NbAu in Cmme, orthorhombic
functional: LAK
V/N: 19 Å^3/atom

La4SnP in P4/mmm
functional: PET-MAD-S 1.6 (machine-learned potential)
V/N: 33 Å^3/atom

Ta2CrRuN2 in P4mm, tetragonal
functional: mBEEF
V/N: 11 Å^3/atom

CsPdO6Br in P312, trigonal
functional: DFT-PBEsol
V/N: 16 Å^3/atom

ordered In0.25Ga0.75P in Pm, monoclinic, 3 GPa
functional: r2SCAN+D3(BJ)-ATM
V/N: 21 Å^3/atom

LaPd2Sn in R-3m, rhombohedral
functional: optB86b-vdW
V/N: 22 Å^3/atom

YSc3 in P63/mmc
functional: PET-OMat-S (machine-learned potential)
V/N: 27 Å^3/atom

ScNi2Pb in Fm-3m, cubic
functional: rMS-RPBEl
V/N: 16 Å^3/atom

InGaP2 in P-4m2, 2 + 2 superlattice
functional: DFT-r2SCAN
V/N: 23 Å^3/atom

Cs2Ti2O5 in C2/m, monoclinic
functional: DFT-r2SCAN
V/N: 18 Å^3/atom

MgHgZnCdTe4 in Cm, monoclinic
functional: SevenNet-l3i5 (machine-learned potential)
V/N: 34 Å^3/atom

Ca2PdZn2 in C2/m, monoclinic
functional: PET-OMAD-S (machine-learned potential)
V/N: 21 Å^3/atom

GaAs2 in Pa-3, cubic
functional: DFT-PBEsol
V/N: 20 Å^3/atom

Zn2Ga3AlO8 in R-3m, rhombohedral, (0001)-plane biaxial strain: -1.5%
functional: SevenNet-l3i5 (machine-learned potential)
V/N: 10 Å^3/atom

ScSi2 in Cmcm
functional: DFT-HSE06
V/N: 17 Å^3/atom
experiment: ScSi2 (P6/mmm): volume 14.97 Å³/atom (diffraction)

Mo2B3 in Imm2
functional: MS0
V/N: 10 Å^3/atom